crystal & space group & case & functional & remark & calculated band-gap energy [eV] & expt. \\
\hline
Ba$_{3}$Mg$_{3}$AsP$_{2}$H$_{3}$ & R3, no. 146 & - & hybrid DFT (HSE06) & - & 2.56 & - \\
zinc-blende InSb & F-43m & +2.4% uniaxial strain along [110] & DFT (r2SCAN) & doubtful: the gap is so narrow that the bands may be crossed or inverted & 0.03 & unstrained InSb (sphalerite, F-43m): band gap = 0.17 eV (300 K, direct) \\
As$_{3}$PO$_{4}$F$_{4}$ & P1, no. 1 & - & rVV10 & - & 3.53 & - \\
half-Heusler TiIrSb & F$\bar{4}$3m, no. 216 & +1.2% [110] uniaxial strain & PBEsol+DMFT & - & 0.76 & unstrained TiIrSb (F-43m): optical gap = 2.4 eV (diffuse reflectance) \\
RuAl$_{2}$ & Fddd, no. 70 & +0.75% [010] uniaxial strain & hybrid DFT (HSE06) & - & 0.59 & unstrained RuAl2 (Fddd): band gap = 0.3 eV (polycrystal, 95% dense, Arrhenius fit of resistivity above 500 K) \\
Ca2S3O3 & C2 & - & BEEF-vdW & - & 0.79 & - \\
MgCdZn$_{2}$O$_{4}$ & P$\bar{4}$2m, no. 111 & - & hybrid DFT (HSE06) & - & 2.42 & - \\
Ni$_{2}$Al & I4/mcm, no. 140 & at 8 GPa & hybrid DFT (HSE06) & - & 0.00 & - \\
YZrCu$_{2}$Sn$_{2}$ & P$\bar{6}$m2, no. 187 & - & hybrid DFT (HSE06) & - & 0.00 & - \\
MgGa2SiN4 & I-42m & -3% biaxial strain in the (001) plane & GW (G₀W₀@r2SCAN) & - & 4.81 & - \\
InAl$_{3}$N$_{4}$ & R3m, no. 160 & - & hybrid DFT (HSE06) & - & 2.47 & - \\
Na$_{2}$HgSiSeTe$_{3}$ & Cm, no. 8 & - & M06-HF & doubtful & 5.62 & - \\
Te$_{2}$As$_{2}$S & R$\bar{3}$m, no. 166 & - & r2SCAN+D4 & - & 0.77 & - \\
LaW$_{2}$Si$_{2}$C & P4/mmm, no. 123 & - & HISS+SOC & - & 0.00 & - \\
TaW3Mo4 & Pmmm & -1.5% biaxial strain in the (100) plane & HISS & - & 0.00 & - \\
Sr2NF & Fd-3m & - & DD-r2SCANH & - & 3.19 & - \\
Ag$_{2}$TeF$_{6}$ & P$\bar{3}$1m, no. 162 & - & DD-RSH-CAM & - & 4.96 & - \\
Sc$_{2}$MoAl$_{5}$ & I4mm, no. 107 & - & MS-PBEl & - & 0.00 & - \\
BaCaAg2As2 & P-3m1 & - & BEEF-vdW & - & 0.00 & - \\
SrLaAsS & R3m & +3.6% shear strain between [11-20] and [0001] & DFT-PBEsol & - & 0.55 & - \\
CdCN$_{2}$ & R$\bar{3}$m, no. 166 & +0.75% [1$\bar{1}$00] uniaxial strain & HSE06@PBE & - & 3.52 & - \\
ZrPt$_{2}$S$_{5}$Se & Cm, no. 8 & - & SCAN+rVV10 & - & 0.63 & - \\
YVO4 & I41/amd & - & vdW-DF-C09 & - & 2.89 & band gap = 3.7 eV (phosphor host, Eu activated) \\
Sb$_{2}$S$_{2}$Te & R$\bar{3}$m, no. 166 & +1.5% biaxial strain in (0001), no Poisson relaxation & HSE06+D3(BJ) & - & 1.14 & - \\